Calculated properties

Pb5S2I6 (C2/m) by HSE06 hybrid DFT → calculated minimum direct band gap 2.55 eV; vs experiment: band gap 1.73 eV (diffuse reflectance)
cesium chromate (Pnma) by SCAN → calculated minimum direct band gap 3.53 eV
galena (lead sulfide) by rVV10 → calculated minimum direct band gap 0.45 eV; vs experiment: smallest direct gap 0.41 eV (rocksalt, 300 K, direct)
cubic spinel germanium nitride, with r2SCAN cell and atomic positions by G₀W₀@r²SCAN → calculated minimum direct band gap 3.66 eV
thorium oxytelluride (P4/nmm), with r2SCAN cell and atomic positions by an optimally tuned hybrid with spin-orbit coupling (remark: it relaxed far from the starting structure) → calculated minimum direct band gap 1.35 eV; vs experiment: optical gap 1.45 eV (at an unstated temperature, by optical absorption, on a single crystal)
Nb4Sr5O15 (P-3c1) by r²SCANh → calculated minimum direct band gap 4.29 eV; vs experiment: optical gap 4.04 eV (at an unstated temperature, from the onset of diffuse reflectance, on a powder)
hexagonal phosphorus pentoxide (R3c) by LAK → calculated minimum direct band gap 6.54 eV
rhombohedral S (R-3) by B3LYP (remark: it relaxed far from the starting structure) → calculated minimum direct band gap 4.37 eV
FeLa4Sb2S10 (Pbcm) by B3LYP → calculated minimum direct band gap 2.49 eV
gallium nitride by r²SCAN0 → calculated minimum direct band gap 4.33 eV; vs experiment: band gap 3.39 eV (wurtzite, 298 K)
tungsten tetrachloride (C2/m) by LAK → calculated minimum direct band gap 0.64 eV
hexaindium heptasulfide (P21/m) by HSE06 hybrid DFT → calculated minimum direct band gap 0.92 eV; vs experiment: band gap 0.64 eV (single crystal, electrical conductivity and Hall coefficient against temperature)
jalpaite CuAg3S2, with r2SCAN cell and atomic positions by HSE06 with spin-orbit coupling → calculated minimum direct band gap 0.95 eV; vs experiment: optical gap 1.05 eV (at room temperature, by diffuse reflectance, on a powder)
chalcopyrite zinc germanium phosphide, with r2SCAN cell and atomic positions by r²SCANh → calculated minimum direct band gap 2.10 eV; vs experiment: smallest direct gap 2.37 eV (chalcopyrite, 298 K)
wurtz-stannite GaCd2AgS4, with r2SCAN cell and atomic positions by PBE0 → calculated minimum direct band gap 2.88 eV; vs experiment: optical gap 2.15 eV (orthorhombic, 300 K)
2MC-Sb5O7I, after r2SCAN+rVV10 structural relaxation by DD-r²SCANH with spin-orbit coupling → calculated minimum direct band gap 3.99 eV; vs experiment: optical gap 3.3 eV (2MC, single crystal, 298 K, optical absorption edge)